Simulation summary

| Formula | Space group | System | lab value | Method | Result |
|---|---|---|---|---|---|
| HfPt2NiSi4 (hafnium platinum nickel silicide) | Pm, no. 6 | - | - | GGA-PBEsol | lattice constant a 5.426 Å; unit cell dimension b 3.717 Å; cell length c 5.836 Å |
| wurtzite cadmium telluride | - | - | a = 4.57, c = 7.47 Å, density = 5.9 g/cm³ (wurtzite, 300 K) | r²SCAN | lattice constant a 4.632 Å; cell length c 7.597 Å; volumetric mass density 5.647 g/cc; average nearest-neighbor distance 2.839 Å; mean bond length at the Cd site for 4-fold coordination 2.841 Å |
| germanium(IV) nitride (Ge3N4) | I41/amd, no. 141 | Mo on the Ge site (Mo_Ge) (6-fold site), 1/12 substitution | - | r²SCAN | lattice constant a 5.845 Å; cell length c 8.283 Å; ⟨d⟩ from the doped site to its 6 NNs 2.073 Å; relative change in volume per atom 2.078 % |
| Sr2IrGaO6 (strontium iridium gallium oxide) | C2/m, no. 12 | - | - | r²SCAN | lattice constant a 9.593 Å; unit cell dimension b 5.523 Å; cell length c 5.593 Å; volumetric mass density 7.349 g/cc; average nearest-neighbor distance 2.081 Å; angle between the a and c axes of the conventional cell 125.6 ° |
| Cs2BaCd2S4 (cesium barium cadmium sulfide) | C2/m, no. 12 | - | - | r²SCAN | lattice constant a 16.94 Å; unit cell dimension b 4.395 Å; cell length c 8.399 Å; volumetric mass density 4.288 g/cc; average nearest-neighbor distance 2.838 Å; angle between the a and c axes of the conventional cell 110.5 ° |
| ZrTi2NiSi4 (zirconium titanium nickel silicide) | Pm, no. 6 | Hf on the Zr site (Hf_Zr), 1/4 substitution | - | r²SCAN | lattice constant a 5.092 Å; unit cell dimension b 3.687 Å; cell length c 6.308 Å; ⟨d⟩ from the doped site to its 14 NNs 2.988 Å; relative change in volume per atom -0.310 % |
| Y5NiAu4 | P4/mmm | - | - | r²SCAN | lattice constant a 3.559 Å; cell length c 17.62 Å; volumetric mass density 9.605 g/cc; average nearest-neighbor distance 3.061 Å; minimum atomic pair distance r_min 2.997 Å |
| vacancy-ordered double perovskite rubidium hexachloroplatinate(IV) | - | Cs on the Rb site (Cs_Rb), 1/8 substitution | - | r²SCAN | lattice constant a 10.03 Å; ⟨d⟩ from the doped site to its 12 NNs 3.598 Å; relative change in volume per atom 1.361 % |
| ordered Sn0.375Si0.625 | I-42m, no. 121 | - | - | r²SCAN | lattice constant a 5.866 Å; cell length c 11.72 Å |
| NiAu2In | P4/mmm | Pt substituting for Au, 1 in 16 | - | r²SCAN | lattice constant a 4.038 Å; cell length c 4.008 Å; ⟨d⟩ from the doped site to its 12 NNs 2.826 Å; relative change in volume per atom -0.581 % |
| 4Hb-tantalum(IV) sulfide | - | Mg on the Ta site (Mg_Ta) (site 1 of 2), 1/12 substitution | - | r2SCAN+D3(BJ) | lattice constant a 3.369 Å; cell length c 23.69 Å; ⟨d⟩ from the doped site to its 6 NNs 2.498 Å; relative change in volume per atom 1.363 % |
| ScIn2N3 (scandium indium nitride) | Immm, no. 71 | Cd on the In site (Cd_In), 1/10 substitution | - | r²SCAN | lattice constant a 3.266 Å; unit cell dimension b 4.640 Å; cell length c 9.722 Å; ⟨d⟩ from the doped site to its 6 NNs 2.385 Å; relative change in volume per atom 0.337 % |
| ordered PbSe0.5Te0.5 | Pmmn, no. 59 | - | - | HSE | lattice constant a 4.472 Å; unit cell dimension b 6.382 Å; cell length c 8.964 Å; volumetric mass density 8.061 g/cc; average nearest-neighbor distance 3.114 Å; minimum atomic pair distance r_min 3.087 Å |
| Pb3S2Se2Sn | Pmm2, no. 25 | - | - | r²SCAN | lattice constant a 4.254 Å; unit cell dimension b 6.059 Å; cell length c 8.622 Å |
| MgGd3AlS7 | P63 | - | - | GGA-PBEsol | lattice constant a 9.644 Å; cell length c 6.082 Å |
| V5Rh4Pd intermetallic | P4/mmm, no. 123 | Ti on the vanadium site (Ti_V) (site 1 of 3), x_Ti = 20% | - | r²SCAN | lattice constant a 2.740 Å; cell length c 18.33 Å; ⟨d⟩ from the doped site to its 12 NNs 2.716 Å; relative change in volume per atom 1.935 % |